DFT results

PbHgS₂ (R3m, No. 160), at p = 1.5 GPa / HSE06@PBE / computed minimum direct band gap: 1.793 eV
Al₄P₃N (Amm2, No. 38) / MACE-MPA-0 (machine-learned potential) (remark: without LO-TO splitting) / highest phonon wavenumber at q = 0 (without LO–TO splitting): 548 1/cm
ordered In₀.₅Ga₀.₅S, free-standing 2D crystal, -1.5% in-plane biaxial strain / HSE06@PBE / computed energy gap: 3.26 eV
PbTaSbO₆ (F4̄3m, No. 216) / HSE06@PBE / computed minimum direct band gap: 4.747 eV
berlinite-type GaPO₄, ε_biax = +2.4% in the (0001) plane / SevenNet-0 (machine-learned potential) / mean atomic volume: 14.1 Å^3/atom; vs expt.: unstrained GaPO4 (P3121): volume 12.60 Å³/atom (173 K, diffraction)
KIn2CSb (P4mm), +3% biaxial strain in the (001) plane, other dimensions held / LDA / density of states N(E) averaged over approximately EF ± 0.2 eV: 0.358 states/eV per atom
Mo₃S₄Se₂, free-standing 2D crystal / PW91 (remark: doubtful) / ionization potential (IP): 6.04 eV
YIn₂N₃ (P3̄m1, No. 164) / HSEsol / computed minimum direct band gap: 1.693 eV
ordered In₀.₇₅Al₀.₂₅N (Cm, No. 8) / optB88-vdW / mean atomic volume: 14.8 Å^3/atom
CuInBi (I4mm, No. 107) / rev-vdW-DF2 / mean atomic volume: 23.0 Å^3/atom
ordered In₀.₇₅Ga₀.₂₅Sb₀.₂₅P₀.₇₅ (R3m, No. 160), ε_biax = -1% in the (0001) plane / GW (G0W0@PBE) / computed energy gap: 0.55 eV
W₃SiC₄ (P4̄3m, No. 215) / LDA (remark: doubtful: it includes the strain energy of another functional's geometry) / ΔEf: 0.48 eV atom⁻¹
ordered Ta₀.₅Nb₁.₅AsBi (Pmm2, No. 25) / PET-OMat-S (machine-learned potential) (remark: without LO-TO splitting) / highest phonon wavenumber at q = 0 (without LO–TO splitting): 242 1/cm
Cs₂SiBrI₅ (I4mm, No. 107) / GGA-PBEsol / mean atomic volume: 39.3 Å^3/atom
LaAg (Pm3̄m, No. 221) / GGA-PBE / density of states N(E) averaged over approximately EF ± 0.2 eV: 1.104 states/eV per atom / mean Fermi speed: 4.370 10⁵ m/s
ZrSn₂N₄ (R3m, No. 160) / GGA-PBEsol / hole effective mass (harmonic mean over directions): 1.229 m₀ / Voigt–Reuss–Hill shear modulus: 82.46 GPa / Young's modulus (Voigt–Reuss–Hill average): 215.6 GPa / stiffness matrix element C11: 314.8 GPa / stiffness matrix element C12: 132.7 GPa
PbAs₂CSe₅ (P3m1, No. 156) / HSE / computed minimum direct band gap: 0.406 eV
ordered CuIn₀.₅Al₀.₅O₂ (P2/m, No. 10) / revPBE (remark: doubtful: it includes the strain energy of another functional's geometry) / ΔEf: -1.40 eV atom⁻¹
InGaSe2 (P3m1), +1.5% biaxial strain in the (0001) plane, other dimensions held / PBE+D3(BJ) (remark: doubtful: the gap is so narrow that the bands may be inverted) / electron effective mass m*: 0.07 m₀
wurtzite InAs / r2SCAN+D3(BJ) / min. optical phonon freq. at Γ (imag. as negative): 39.67 1/cm
monoclinic Nb₆C₅, ε_biax = -2.4% in the (001) plane / optB88-vdW / density of states N(E) averaged over approximately EF ± 0.4 eV: 0.327 states/eV per atom
wurtzite GaP / GGA-PBE (remark: doubtful) / average ε∞: 10.36; vs expt.: GaP (F-43m): electronic permittivity 8.9 (far-infrared ellipsometry)
WMoS2Se2 (P-6m2), +0.5% biaxial strain in the (0001) plane / PET-OMAD-S+D3(BJ) (machine-learned potential) (remark: without LO-TO splitting) / highest phonon wavenumber at q = 0 (without LO–TO splitting): 449 1/cm
Cs₃BiCl₆ (Fm3̄m, No. 225) / GGA-PBEsol / ρ: 3.359 g/cc / average distance from each atom to its closest neighbor: 3.034 Å / cell length a: 11.75 Å / mean distance d_avg of the 6 nearest atoms from the Bi site: 2.690 Å; vs expt.: Cs3BiCl6 (C2/c): density 3.64 g/cm³ (298 K)